Calculated properties

Compound	Space group	Case	Method	Result	measured
ordered Mg0.5Zn0.5Te	I-42d	biaxially strained by +1% in the (110) plane	HSE	calculated min. direct gap 2.575 eV; strain-induced change in total energy 1.433 meV/atom; average in-plane normal stress (+ tensile, − compressive) 0.731 GPa	-
SrLa2Se4	Fd-3m	-	mTASK	calculated min. direct gap 4.141 eV	-
Mg2GeS4	Fd-3m	-	GGA-PBEsol	calculated min. direct gap 0.178 eV	-
ferroelectric LiTaO3	R3c	-	HSE	calculated min. direct gap 5.447 eV	smallest direct gap 4.9 eV (298 K)
Hf2ZrTiO8	Cmm2	+2.4% biaxial strain in the (001) plane	HSE	calculated min. direct gap 4.292 eV; strain-induced change in total energy 15.58 meV/atom; average in-plane normal stress (+ tensile, − compressive) 8.316 GPa	-
Ga4Al3NAs6	R3m	-	HSE	calculated min. direct gap 0.339 eV; harmonic mean of the directional hole effective masses 0.200 mₑ	-
CsKZrF6	P312	biaxially strained by -4.5% in the (10-10) plane	LAK	calculated min. direct gap 7.231 eV	-
ordered Sn0.25Si0.75	P-4m2	ε_[100] = +1.5%, uniaxial	SCAN	calculated min. direct gap 0.565 eV	-
In2S3	R-3c	-	TASK	calculated min. direct gap 2.013 eV	In2S3 (β, I41/amd): smallest direct gap 2.03 eV (300 K, optical)
Sc3CuO6	P-1	biaxially strained by +3% in the (010) plane	DD-r2SCANH	calculated min. direct gap 2.456 eV	-
3R-GaSe	-	+1.5% shear, axes [11-20] and [1-100]	GW (G0W0 from r2SCAN)	calculated min. direct gap 2.286 eV	unstrained GaSe (R3m): band gap 2.0 eV
3R-WS2	-	-	DFT-LDA	calculated min. direct gap 1.857 eV	smallest direct gap 2.06 eV (3R, 77 K, A exciton transition energy, exciton binding not added)
Ga2SeTe2	Imm2	under biaxial strain of +3% in the (001) plane, other dimensions fixed	HSE	calculated min. direct gap 1.798 eV	unstrained Ga2SeTe2 (defect zincblende, vacancies without long-range order, F-43m): band gap 1.27 eV (optical transmission and reflectance)
KAsTe2	R3m	-	LAK	calculated min. direct gap 1.399 eV	-
ordered AlP0.5Sb0.5	R3m	at 4 GPa	HSE	calculated min. direct gap 1.292 eV	-
CuInSe2	P-4m2	-	HSE	calculated min. direct gap 0.693 eV	CuInSe2 (chalcopyrite, I-42d): band gap 1.0 eV (direct)